{"compound": "NaCl-type SrTe", "system": "(111) plane strained biaxially by +2.4%", "method": "GW (G0W0@PBE)", "calculated direct gap E_g,dir [eV]": 3.603, "experimental value": "unstrained SrTe (Fm-3m): smallest direct gap 3.6 eV (optical spectroscopy)"}
{"compound": "Al1 As1", "method": "GW (G0W0@PBE)", "calculated direct gap E_g,dir [eV]": 2.954, "experimental value": "smallest direct gap 3.1 eV"}
{"compound": "Al1 H1 Si1 Sr1", "space_group": "P3m1, #156", "system": "(0001) plane strained biaxially by -1.5%", "method": "DFT (r2SCAN)", "calculated direct gap E_g,dir [eV]": 1.595}
{"compound": "ordered Ga0.75Al0.25P", "space_group": "P3m1, #156", "method": "hybrid DFT (HSE06)", "calculated direct gap E_g,dir [eV]": 2.382}
{"compound": "wurtzite BP", "space_group": "P63mc, #186", "method": "WC", "calculated direct gap E_g,dir [eV]": 2.746, "experimental value": "BP (F-43m): smallest direct gap 4.25 eV (film, photo- and electroreflectance)"}
{"compound": "TiNiGe half-Heusler", "system": "under 12 GPa pressure", "method": "DFT (r2SCAN)", "calculated direct gap E_g,dir [eV]": 1.683}
{"compound": "alpha-LiGaO2", "system": "using the LiRhO2 cell parameters", "method": "GW (G0W0@PBE)", "calculated direct gap E_g,dir [eV]": 4.968, "experimental value": "unstrained LiGaO2 (Pna21): band gap 5.6 eV (powder, optical band gap)"}
{"compound": "B3N2As", "space_group": "I-4m2", "method": "GW (G0W0@PBE)", "calculated direct gap E_g,dir [eV]": 1.886}